First-principles data

Q: What does PBE give for a (11-20) slab of trigonal CaI6LaNa [P312, #149] (15.9 Å film)?
A: The specific surface energy is 0.15 J m⁻².

Q: What does PBE give for the neutral molybdenum vacancy in tetragonal ordered Mo0.5W0.5O3 [P4mm, #99] (32-atom cell)?
A: The mean outward NN displacement Δr around the defect is -0.134 Å and the largest host-atom relaxation distance is 0.876 Å.

Q: What does PBE give for orthorhombic CoFe2Rh [Cmcm, #63]?
A: The formation enthalpy is -0.03 eV per atom.

Task: estimate the LDA result for tetragonal CoFe2Ni [P4/mmm, #123] (remark: doubtful: it includes the strain energy of another functional's geometry).
Answer: formation enthalpy 0.11 eV per atom

Task: estimate the PBE result for a (101) slab of tetragonal InNaTe2 [I4/mcm, #140] (5.4 Å film).
Answer: computed minimum direct energy gap 1.541 eV

Task: estimate the HSEsol result for the neutral oxygen vacancy (6-fold site) in orthorhombic potassium niobate (KNbO3) [Amm2, #38] (30-atom cell).
Answer: computed maximum gap around the Fermi energy 2.764 eV and computed energy gap between occupied and unoccupied states 0.000 eV

Task: estimate the PBE result for the neutral iodine vacancy in orthorhombic bismuth sulfoiodide (BiSI) [Pnma, #62] (24-atom cell).
Answer: mean outward NN displacement Δr around the defect -0.076 Å and largest host-atom relaxation distance 0.167 Å

Q: What does BLYP give for a (100) slab of monoclinic AlPb [C2/m, #12] (15.8 Å film)?
A: The computed bandgap energy is 0.00 eV.

Q: What does PBEsol give for the neutral oxygen vacancy (site 2 of 2) in rhombohedral ordered Ga0.5Al1.5O3 [R3, #146] (40-atom cell, from the pure elements)?
A: The E_form is 6.68 eV.

Task: estimate the LDA result for the (10-10) surface of CsCdBr3 [P63/mmc] (13.2 Å film).
Answer: ionization potential (IP) 5.95 eV

Q: What does r2SCAN+D3(BJ) give for the (100) surface of InGaP2 [Pmn21] (10.0 Å film) (remark: doubtful: it includes the strain energy of another functional's geometry)?
A: The specific surface energy is 0.92 J m⁻².

Task: estimate the RPBE result for trigonal CaCdNi5Zn5 [P3m1, #156].
Answer: computed bandgap energy 0.00 eV

Q: What does LDA give for tetragonal CGeSi2 [P-4m2, #115]?
A: The N(E) within ~0.4 eV of EF is 0.209 states/eV per atom.

Task: estimate the PBEsol result for a (010) slab of orthorhombic ordered NbAs0.5P0.5 [Imm2, #44] (3.4 Å film).
Answer: CBM depth below vacuum 4.87 eV

Task: estimate the PBE result for a (10-10) slab of hexagonal N3TaW2 [P-62m, #189] (12.9 Å film) (remark: doubtful).
Answer: N(E) within ~0.2 eV of EF 0.494 states/eV per atom

Task: estimate the PBE+D3(BJ) result for a sheet of PtSSe [P21/m] (2 layers).
Answer: CBM depth below vacuum 4.67 eV

Task: estimate the PBEsol result for a (110) slab of cubic OPaS [F-43m, #216] (10.5 Å film) (remark: doubtful: the cells may differ in a second way, such as a distortion that only some of them made, so their differences needn't come from the stated change).
Answer: WF 3.53 eV

Q: What does EAM (force field) give for tetragonal Ag2AuPt3 [P4/mmm, #123]?
A: The atomic volume is 15.8 Å³ per atom.

Q: What does PBE+D3(BJ) give for MoTe2 [P21/m]?
A: The atomic volume is 24.2 Å³ per atom.
Measurements on MoTe2 (P63/mmc) find a volume of 24.96 Å³/atom (diffraction).

Task: estimate the r²SCAN result for neutral antisite lead on the tellurium sublattice in rhombohedral CdPbTe2 [R-3m, #166] (28-atom cell).
Answer: N(E) within ~0.4 eV of EF 0.167 states/eV per atom

Q: What does PBE give for a chlorine dopant on an oxygen site (4-fold site) in orthorhombic SRO (SrRuO3) [Imma, #74] (8.33% Cl)?
A: The cell parameter a is 5.722 Å, the b is 7.956 Å, the c lattice constant is 5.803 Å, the average bond length at the dopant site (2 nearest neighbors) is 2.340 Å and the volumetric strain based on volume per atom is 5.888 %.

Q: What does PBEsol give for an isolated sheet of Al3GaS2SeTe (remark: doubtful)?
A: The ionization potential (IP) is 5.00 eV.

Task: estimate the r²SCAN result for a (110) film of LiAg (about 11 Å thick).
Answer: N(E) within ~0.2 eV of EF 0.293 states/eV per atom

Q: What does PBE give for the (11-20) surface of Ag2CeAs2 [P-3m1] (8.7 Å film)?
A: The ionization potential (IP) is 4.18 eV.